DFT results

1. SnV4O12 in P-1, temperature: 300: r²SCAN+rVV10 κ_L along the highest-κ direction at 300 K (r2SCAN, BTE) 4.52 W/(m K), isotropic average of the lattice thermal conductivity tensor at 300 K without isotopic disorder (phonon Boltzmann equation, r2SCAN meta-GGA) 3.38 W/(m K), Γ_4ph/Γ_total of heat-carrying phonons at 300 K (r2SCAN, BTE) 12.7 %, Λ_50 at 300 K (phonon BTE, r2SCAN) 20.9 nm, r2SCAN-BTE κ_l ∥ a at 300 K 3.71 W/(m K), lattice contribution to the thermal conductivity along b at 300 K (Boltzmann transport, r2SCAN meta-GGA) 4.47 W/(m K)
2. stannite CuZn2GaSe4 in I-42m: r²SCAN+rVV10 κ_L along the highest-κ direction at 300 K (r2SCAN, BTE) 10.91 W/(m K)
3. antifluorite Mg2Ge: r2SCAN κ_L along the highest-κ direction at 300 K (r2SCAN, BTE) 10.11 W/(m K)
4. tetragonal Sc2MoO6 in P4_2/mnm: r2SCAN κ_L along the highest-κ direction at 300 K (r2SCAN, BTE) 7.31 W/(m K)
5. BeGaAlTe4 in I-4: r2SCAN κ_L along the highest-κ direction at 300 K (r2SCAN, BTE) 8.74 W/(m K)
6. rhombohedral LaPr3Al4O12 in R32: r2SCAN κ_L along the highest-κ direction at 300 K (r2SCAN, BTE) 9.89 W/(m K)
7. tetragonal ordered CdTe0.8S0.2 in I-4, temperature: 300: r²SCAN+rVV10 κ_L along the highest-κ direction at 300 K (r2SCAN, BTE) 3.75 W/(m K), isotropic average of the lattice thermal conductivity tensor at 300 K without isotopic disorder (phonon Boltzmann equation, r2SCAN meta-GGA) 3.57 W/(m K), Γ_4ph/Γ_total of heat-carrying phonons at 300 K (r2SCAN, BTE) 27.5 %, Λ_50 at 300 K (phonon BTE, r2SCAN) 183.0 nm, r2SCAN-BTE κ_l ∥ a at 300 K 3.75 W/(m K), lattice contribution to the thermal conductivity along b at 300 K (Boltzmann transport, r2SCAN meta-GGA) 3.75 W/(m K)
8. Rb2TeSe4 in C2/m: r²SCAN+rVV10 κ_L along the highest-κ direction at 300 K (r2SCAN, BTE) 1.41 W/(m K)
9. tetragonal NaCuO in I4/mmm: r2SCAN κ_L along the highest-κ direction at 300 K (r2SCAN, BTE) 5.21 W/(m K)
10. Zr3SnO8 in P-43m: r2SCAN κ_L along the highest-κ direction at 300 K (r2SCAN, BTE) 4.09 W/(m K)
11. rocksalt MgSe in Fm-3m: r2SCAN κ_L along the highest-κ direction at 300 K (r2SCAN, BTE) 10.69 W/(m K)
12. ZnRh2O4 in Fd-3m: r2SCAN κ_L along the highest-κ direction at 300 K (r2SCAN, BTE) 52.39 W/(m K), relative increase in r²SCAN κ_lat at T = 300 K on removing phonon-isotope scattering 4.16 %
13. 2H-PbI2, temperature: 300: r²SCAN+rVV10 κ_L along the highest-κ direction at 300 K (r2SCAN, BTE) 1.00 W/(m K), isotropic average of the lattice thermal conductivity tensor at 300 K without isotopic disorder (phonon Boltzmann equation, r2SCAN meta-GGA) 0.83 W/(m K), Γ_4ph/Γ_total of heat-carrying phonons at 300 K (r2SCAN, BTE) 18.6 %, Λ_50 at 300 K (phonon BTE, r2SCAN) 12.6 nm, r2SCAN-BTE κ_l ∥ a at 300 K 1.00 W/(m K), lattice contribution to the thermal conductivity along b at 300 K (Boltzmann transport, r2SCAN meta-GGA) 1.00 W/(m K)
14. HgZnS2 in P-4m2: r²SCAN+rVV10 κ_L along the highest-κ direction at 300 K (r2SCAN, BTE) 2.76 W/(m K)
15. K2NiF4-type Ba2SnO4: r2SCAN κ_L along the highest-κ direction at 300 K (r2SCAN, BTE) 6.66 W/(m K)
16. Be2C in Fm-3m: r2SCAN κ_L along the highest-κ direction at 300 K (r2SCAN, BTE) 108.89 W/(m K)
17. monoclinic FeAs4 in C2/m: r2SCAN κ_L along the highest-κ direction at 300 K (r2SCAN, BTE) 28.94 W/(m K)
18. orthorhombic ErYAl2O6 in Pmc2_1: r2SCAN κ_L along the highest-κ direction at 300 K (r2SCAN, BTE) 9.92 W/(m K)
19. orthorhombic Ca3MgO4 in Cmmm: r2SCAN κ_L along the highest-κ direction at 300 K (r2SCAN, BTE) 7.61 W/(m K)
20. orthorhombic Cu2CdSiTe2Se2 in Fmm2: r²SCAN+rVV10 κ_L along the highest-κ direction at 300 K (r2SCAN, BTE) 3.44 W/(m K)
21. orthorhombic Ca3MgSe4 in Cmmm, temperature: 300: r2SCAN κ_L along the highest-κ direction at 300 K (r2SCAN, BTE) 5.63 W/(m K), isotropic average of the lattice thermal conductivity tensor at 300 K without isotopic disorder (phonon Boltzmann equation, r2SCAN meta-GGA) 5.48 W/(m K), Γ_4ph/Γ_total of heat-carrying phonons at 300 K (r2SCAN, BTE) 17.0 %, Λ_50 at 300 K (phonon BTE, r2SCAN) 30.5 nm, r2SCAN-BTE κ_l ∥ a at 300 K 4.89 W/(m K), lattice contribution to the thermal conductivity along b at 300 K (Boltzmann transport, r2SCAN meta-GGA) 5.54 W/(m K)
22. tetradymite-type Bi2Te2Se, temperature: 300: r²SCAN+rVV10 κ_L along the highest-κ direction at 300 K (r2SCAN, BTE) 2.56 W/(m K), isotropic average of the lattice thermal conductivity tensor at 300 K without isotopic disorder (phonon Boltzmann equation, r2SCAN meta-GGA) 1.95 W/(m K), Γ_4ph/Γ_total of heat-carrying phonons at 300 K (r2SCAN, BTE) 8.4 %, Λ_50 at 300 K (phonon BTE, r2SCAN) 42.9 nm, r2SCAN-BTE κ_l ∥ a at 300 K 2.56 W/(m K), lattice contribution to the thermal conductivity along b at 300 K (Boltzmann transport, r2SCAN meta-GGA) 2.56 W/(m K) [measured: thermal conductivity = 1.26 W/(m K) (in the basal plane, 300 K, less the electrons' part, lattice part)]
23. Ga4GeSb2Te in I-4, temperature: 300: r2SCAN κ_L along the highest-κ direction at 300 K (r2SCAN, BTE) 13.96 W/(m K), isotropic average of the lattice thermal conductivity tensor at 300 K without isotopic disorder (phonon Boltzmann equation, r2SCAN meta-GGA) 13.55 W/(m K), Γ_4ph/Γ_total of heat-carrying phonons at 300 K (r2SCAN, BTE) 9.7 %, Λ_50 at 300 K (phonon BTE, r2SCAN) 130.8 nm, r2SCAN-BTE κ_l ∥ a at 300 K 13.96 W/(m K), lattice contribution to the thermal conductivity along b at 300 K (Boltzmann transport, r2SCAN meta-GGA) 13.96 W/(m K)
24. rhombohedral BaHgO2 in R-3m: r2SCAN κ_L along the highest-κ direction at 300 K (r2SCAN, BTE) 9.91 W/(m K), relative increase in r²SCAN κ_lat at T = 300 K on removing phonon-isotope scattering 0.48 %